Simulation summary

| compound | symmetry | system | method | result | experiment |
|---|---|---|---|---|---|
| ordered Hf₀.₅Ti₁.₅N(010) slab | Amm2 | 3.5 Å thick film | PBEsol | surface energy γ 2.41 J/m² | - |
| GeCrTe₃ | R3̄ | - | r²SCAN+D3(BJ) | harmonic mean of the directional hole effective masses 0.413 m_0; maximum local spin moment 3.316 μ_B | ordered moment = 3 μB (layered van der Waals crystal, ferromagnetic, single crystal, for Cr, 10 K, magnetization) |